## In2PbCl2Br2 (C2/m)
r²SCAN+rVV10 results
energy of formation: -1.08 eV/atom

## cubic Ba2ZnTeO6 (Fm-3m, cubic)
DFT-PBEsol results
energy of formation: -2.07 eV/atom

## hexagonal Ba2Zn2SiIn (P-6m2, hexagonal)
DFT (LDA) results
energy of formation: -0.34 eV/atom

## Y2HfO3 (I4/mmm)
hybrid DFT (HSE06) results
energy of formation: -2.51 eV/atom

## tetragonal Ti2V2GeSi (P4mm, tetragonal)
OFR2 results
remark: doubtful: it includes the strain energy of another functional's geometry
energy of formation: -0.64 eV/atom

## orthorhombic ordered Cd0.25Zn0.75O (Amm2, orthorhombic)
DFT-PBEsol results
energy of formation: -1.30 eV/atom

## tetragonal Ge2Nb4GaSiSb4 (I-42m, tetragonal)
DFT-PBEsol results
energy of formation: -0.44 eV/atom

## orthorhombic Pd4Si (Cmmm, orthorhombic)
DFT-PBEsol results
energy of formation: -0.48 eV/atom

## monoclinic Fr2K3I2Br3 (C2/m, monoclinic)
r²SCAN+SOC results
energy of formation: -1.93 eV/atom

## Rb3NbO4 (Imm2)
DFT (LDA) results
energy of formation: -2.51 eV/atom

## cubic Pt4Al3GaGe4 (P-43m, cubic)
r²SCAN+SOC results
energy of formation: -0.63 eV/atom

## triclinic Mo8CuAg (P-1, triclinic)
PET-OMAD-S (machine-learned potential) results
energy of formation: 0.27 eV/atom

## triclinic BaCa8As2P4 (P1, triclinic)
DFT (r2SCAN) results
energy of formation: -1.33 eV/atom

## monoclinic AgGaP2S6 (C2, monoclinic)
PET-OMat-S+D3(BJ) (machine-learned potential) results
energy of formation: -0.41 eV/atom

## tetragonal BaCoCu2O4 (P4/mmm, tetragonal)
optB86b-vdW results
remark: doubtful: it includes the strain energy of another functional's geometry
energy of formation: -1.34 eV/atom

## orthorhombic copper germanium sulfide (Cmc21, orthorhombic)
DFT (r2SCAN) results
energy of formation: -0.42 eV/atom
experiment: Cu2GeS3 (Cc): formation enthalpy = -213.7 kJ/mol (298 K, EMF with Cu4RbCl3I2 solid electrolyte)

## orthorhombic B4Se4Cl3F (Amm2, orthorhombic)
SevenNet-l3i5+D3(BJ) (machine-learned potential) results
energy of formation: -0.64 eV/atom

## tetragonal Cs2SrZnI2Br4 (I4/mmm, tetragonal)
DFT-PBEsol results
energy of formation: -1.63 eV/atom

## CaPdBr5 (C2/c)
vdW-DF2 results
remark: doubtful: it relaxed to a cell whose proportions differ from the given one's by over 8%
energy of formation: -1.31 eV/atom

## monoclinic Rb2SnZn2Te4 (C2/m, monoclinic)
DFT (LDA) results
energy of formation: -0.61 eV/atom

## rhombohedral SrLa2HfO6 (R3, rhombohedral)
DFT-PBEsol results
energy of formation: -3.38 eV/atom

## triclinic KRbZrClI3Br2 (P1, triclinic)
optB86b-vdW results
energy of formation: -1.79 eV/atom

## tetragonal Ba2CuO4 (I4/mmm, tetragonal)
DFT (LDA) results
energy of formation: -2.14 eV/atom

## trigonal Sc5YO9 (P31m, trigonal)
WC results
remark: doubtful: it includes the strain energy of another functional's geometry
energy of formation: -3.75 eV/atom